A freestanding sheet of Mn1 Ni1 S1 Te1 in R3m (2 ML) was studied in DFT-r2SCAN (remark: doubtful), where its net magnetization equals 0.9 μB/atom.
Rb2PdH4 in P42/mnm was studied in DFT-r2SCAN, where its electron effective mass equals 0.96 m₀.
A neutral Al vacancy defect (next to 8 Al and 1 Fe) in Al11 Fe1 La1 in P-1 (26-atom simulation cell) was studied in DFT-PBEsol, where its D(E) averaged from about 0.4 eV below to about 0.4 eV above E_F equals 0.469 states/eV per atom.
Ge2 Ni1 Ru1 Ti2 in Pmn21 was studied in DFT-PBEsol, where its V/N equals 14 Å^3/atom.
Within MACE-MPA-0 (machine-learned potential), the (100) surface of Mn2FeCo in I4/mmm (6.9 Å film) is found to have an E_surf of 2.4 J m⁻².
the I6 K1 Mn1 Sb1(11-20) surface in P312 (film 7.6 angstroms in thickness) was studied in DFT-PBEsol, where its electron affinity equals 4.1 eV.
Within DFT-r2SCAN, the Co2 Fe6 N1(101) surface in I4/mmm (film 12.3 angstroms in thickness) is found to have a work function of 4.7 eV.
Within HISS, the S1 Sc2 Te1(11-20) surface in P63/mmc (film 3.8 angstroms in thickness) is found to have a D(E) averaged from about 0.4 eV below to about 0.4 eV above E_F of 0.516 states/eV per atom.
Substitutional Cd on the Ag site in Ag1 Au3 La4 in Pm (1 of 4 replaced) was studied in v2-sregTM, where its D(E) averaged from about 0.4 eV below to about 0.4 eV above E_F equals 0.959 states/eV per atom.
Within DFT-HSE06, the (110) surface of Mg2Cr2O7 in C2/m (4.9 Å film) (remark: doubtful: it includes the strain energy of another functional's geometry) is found to have an E_surf of 0.7 J m⁻².
Within PET-MAD-S 1.6 (machine-learned potential), Ca6 Sn1 Zn5 in Immm is found to have a Hill-averaged shear modulus G_H of 24.53 GPa, a VRH Young's modulus of 60.31 GPa, a ν (Hill average) of 0.229, a longitudinal sound velocity v_l (polycrystalline) of 4.300 km/s, a polycrystalline transverse sound velocity of 2.548 km/s and a Θ_D (elastic) of 286.9 K.
Within DFT-PBEsol, the H1 Li1 Te1(110) surface in Pmc21 (film 7.4 angstroms in thickness) is found to have an E_surf of 0.2 J m⁻².
Within DFT-r2SCAN, La4Pd2Sn5 in C2/m is found to have a D(E) averaged from about 0.4 eV below to about 0.4 eV above E_F of 0.468 states/eV per atom.
Pd substituting for Cu (site 1 of 3) in AuCu6Sn5 in P-6m2 (1 in 18) was studied in DFT (LDA), where its D(E) averaged from about 0.4 eV below to about 0.4 eV above E_F equals 0.359 states/eV per atom.
Within r2SCAN+D3(BJ)+SOC, Al1 Cu1 Mo2 Ru4 in R-3m is found to have a D(E) averaged from about 0.2 eV below to about 0.2 eV above E_F of 0.230 states/eV per atom.
Within rVV10, Tl2ZrBr6 in R-3 is found to have a V/N of 32 Å^3/atom.
Within optB88-vdW, a neutral Y self-interstitial in P2 Pd4 Y1 in P42/mnm (28-atom simulation cell) is found to have a D(E) averaged from about 0.4 eV below to about 0.4 eV above E_F of 0.417 states/eV per atom.
Within N12, the In2 P1 Sb1(110) surface in Amm2 (film 9.1 angstroms in thickness) is found to have a D(E) averaged from about 0.2 eV below to about 0.2 eV above E_F of 0.288 states/eV per atom.
Within DFT-HSE06, a neutral C vacancy defect (site 1 of 2) in C3 N6 Sc2 in C2/m (33-atom simulation cell) is found to have a calculated widest DOS gap near the Fermi level E_F of 2.367 eV and a calculated E_gap (HOMO-LUMO) of 0.461 eV.
the Au2 Cu3 Pt2(100) surface in P-1 (film 8.1 angstroms in thickness) was studied in DFT-r2SCAN, where its E_surf equals 1.6 J m⁻².
Within MS0, a neutral H interstitial in C1 Ge4 Si11 in Cm (pure-element reservoirs, 32-atom supercell) (remark: doubtful: it includes the strain energy of another functional's geometry) is found to have an E_form of -0.4 eV.
Substitutional Mo on the Nb site in Nb1 O5 V1 in Pmn21 (12.5% Mo substitution) was studied in DFT-PBEsol (remark: doubtful: differences from other cells or methods may come from unequal k-meshes, smearings or other settings), where its maximum local spin moment equals 0.429 μ_B.
Rh1 S5 Sb3 Se3 in Cm was studied in HSE06+D3(BJ), where its D(E) averaged from about 0.4 eV below to about 0.4 eV above E_F equals 0.309 states/eV per atom.
the Au2 Zr1(100) surface in I4/mmm (film 7.1 angstroms in thickness) was studied in r2SCAN+SOC, where its D(E) averaged from about 0.2 eV below to about 0.2 eV above E_F equals 0.753 states/eV per atom.
the Ag3 Ga1 Mg1 Zn1(100) surface in P21/m (film 7.4 angstroms in thickness) was studied in DFT-r2SCAN, where its work function equals 4.2 eV.
the Co1 Pd2(100) surface in C2/m (film 9.7 angstroms in thickness) was studied in DFT-HSE06 (remark: doubtful: the cells may be in different spin or electronic states, so their differences needn't come from the stated change), where its net magnetization equals 0.9 μB/atom.
The (11-20) surface of SrMgAuAg in R3m (11.7 Å film) was studied in DFT-r2SCAN, where its E_surf equals 0.8 J m⁻².
Within rVV10, a freestanding sheet of Cr1 Mn1 Se4 in P2/m (2 ML) is found to have a work function of 5.6 eV.
Pb6S2TeSe3 in Cm was studied in vdW-DF-cx (remark: doubtful), where its harmonic mean of the directional hole effective masses equals 0.105 m₀.
the CsCl-type OsAl(110) surface (film 8.5 angstroms in thickness) was studied in optB88-vdW, where its D(E) averaged from about 0.2 eV below to about 0.2 eV above E_F equals 0.915 states/eV per atom.
Within PET-MAD-S 1.6 (machine-learned potential), Au1 Ca1 Ga1 Mg1 Zn1 in C2 is found to have a V/N of 21 Å^3/atom.
Within DFT-r2SCAN, Au5 Sn1 in R32 is found to have an a-axis lattice constant of 5.132 angstrom, a unit-cell edge length c of 14.53 angstrom, a D_calc of 16.59 g cm⁻³, an average distance from each atom to its closest neighbor of 2.932 angstrom and an average distance between Au and its 12 nearest neighbours of 2.964 angstrom. Measurements on it find a = 5.092, c = 14.333 Å (diffraction) and a density of 16300 kg/m³ (ζ').